DFT results

* MgZn2Te3 (space group Imm2, orthorhombic): GGA-PBEsol volume 29.7 Å³/atom
* rock salt InP (space group Fm-3m, cubic), -1% biaxial strain in the (110) plane: GFN1-xTB (tight binding) volume 19.8 Å³/atom; vs experiment: unstrained InP (F-43m): volume 25.41 Å³/atom (diffraction)
* Sc3RbCu2O6 (space group C2/m, monoclinic): HSE volume 14.2 Å³/atom
* ScInAu2O6 (space group P2/m): r²SCAN volume 13.1 Å³/atom